Calculated properties

HfGa (P-6m2), (11-20) surface, 9.4 Å film / DFT-PBE / surface energy 1.32 J/m²
SnO2 (P3221, No. 154), (0001) facet, film thickness 10.4 Å / DFT-PBEsol / surface energy 0.61 J/m²
ordered ZrAs1.25P0.75 (Pm, No. 6) / PET-OMat-S (machine-learned potential) / volume 18.4 Å³ per atom
InGa2P3 (P3m1), (11-20) surface, 3.9 Å film / HSE06@PBE / calculated smallest direct gap 2.721 eV
Sn2PtSSe5 (Cm), sheet, 1 layer / DFT-PBE (remark: doubtful) / electron affinity 4.62 eV
MoNbSe2Te2 (P-6m2, No. 187) / PBE+D3(BJ) / energy of formation -0.57 eV per atom
TaNSe (P21/c, No. 14), (001) facet, film thickness 5.6 Å / r2SCAN+rVV10 / electron affinity 5.34 eV
IrTiO4 (Cmmm, No. 65), (100) facet, film thickness 9.5 Å / r2SCAN+D3(BJ)-ATM / density of states within about 0.2 eV of the Fermi level 0.522 states/eV per atom
Ti2Sn (P63/mmc), (11-20) surface, 7.0 Å film / DFT (LDA) / work function 4.53 eV
Ge2Sb2Te5 (P-1), (100) surface, 10.2 Å film / DFT-HSE06 / electron affinity 4.31 eV
Li4NH (I41/a, No. 88), (001) facet, film thickness 12.3 Å / DFT-PBEsol / electron affinity 1.40 eV
ZrAs (Fm-3m), neutral O interstitial, 32-atom cell / DFT-PBE / largest shift of a host atom 0.302 Å
AlPSe4 (C2, No. 5) / r2SCAN+D3(BJ) / calculated widest gap near the Fermi level 1.607 eV / calculated gap between filled and empty levels 1.607 eV
alpha-SnSe, 2D form, number of layers: 4 / DFT (LDA) / calculated smallest direct gap 0.790 eV [measured: bulk SnSe (orthorhombic, Pnma): smallest direct gap = 1.2 eV (300 K)]
ordered K2.5Na0.5SbO4 (P2, No. 3), nitrogen at the oxygen position (NO) (site 2 of 4), 12.5% N doping / HSE06@PBE (remark: doubtful) / calculated widest gap near the Fermi level 2.661 eV
BiSbS3 (Pnma, No. 62) / RPBE+D3 / calculated smallest direct gap 1.219 eV
ordered Zn0.5Cd0.5CO3 (R-3, No. 148) / DFT-PBE / highest zone-centre vibration of the computed cell 1360 cm⁻¹ / energy of mixing from CdCO3 and ZnCO3 in the R-3c structure 0.006 meV/atom
tetragonal PbBaO3 (I4/mcm, No. 140) / DFT (LDA) (remark: doubtful: it includes the strain energy of another functional's geometry) / energy of formation -2.00 eV per atom
NiPdCoFe (Pmmm, No. 47), silver at the iron position (AgFe), 25% Ag doping / MS2 / density of states within about 0.4 eV of the Fermi level 0.602 states/eV per atom / spin polarisation near the Fermi level -52.65 % / net spin moment of the cell 21.36 μB / largest spin moment on one atom 3.185 μB
PbCdSe2 (R-3m), (11-20) surface, 8.3 Å film / RPBE (remark: doubtful: it includes the strain energy of another functional's geometry) / surface energy 0.02 J/m²
W / DFT-PBE / volume 16.0 Å³ per atom [measured: volume = 15.85 Å³/atom (298 K, diffraction)]
Mo2CrN3 (P-6m2) / DFT-PBEsol / lattice constant a 2.799 Å / lattice constant c 8.198 Å
ordered ScZnAl0.5In0.5O4 (Cm, No. 8) / revPBE (remark: doubtful: it includes the strain energy of another functional's geometry) / energy of formation -2.17 eV per atom
ordered Sc0.625Al0.125In0.25N (P2, No. 3) / DFT-PBEsol / hole mass (harmonic mean over directions) 0.652 m_e / energy of mixing from Sc5Al3N8 and Sc5In3N8 in the Cmm2 structure 14.40 meV/atom
Al (Fm-3m), (110) surface, 14.2 Å film / SevenNet-0 (machine-learned potential) / surface energy 0.72 J/m² [measured: Al (fcc, Fm-3m): mean surface energy = 1.14 J/m²]
ordered Mg0.75Cd0.25O (Pm-3m, No. 221) / PBE+D3 / shear modulus (Hill average) 85.87 GPa / Young's modulus (Hill average) 213.0 GPa / energy of mixing from MgO and CdO in the Fm-3m structure 127.4 meV/atom / Poisson's ratio (Hill average) 0.240 / longitudinal speed of sound in a polycrystal 7.292 km/s / transverse speed of sound in a polycrystal 4.263 km/s
ordered Hf0.5Ti0.5Se2 (C2/m, No. 12), 2D form, number of layers: 2 / PBE+D3(BJ) / work function 5.29 eV
MgCuFeMo (P4mm, No. 99), (110) facet, film thickness 7.5 Å / DFT-PBEsol / surface energy 1.66 J/m²
hcp Cu, (10-11) facet, film thickness 5.9 Å / DFT-PBE / density of states within about 0.2 eV of the Fermi level 0.357 states/eV per atom
Cr2Nb2CN (P4mm, No. 99), (110) facet, film thickness 6.4 Å / DFT-PBEsol / work function 4.12 eV
Al2Ga2GeO8 (C2/m, No. 12), (001) facet, film thickness 22.9 Å / DFT-PBE (remark: doubtful: it includes the strain energy of another functional's geometry) / surface energy 1.52 J/m²
NbMoTaVS8 (Pmmm) / DFT-PBE / energy of formation -0.73 eV per atom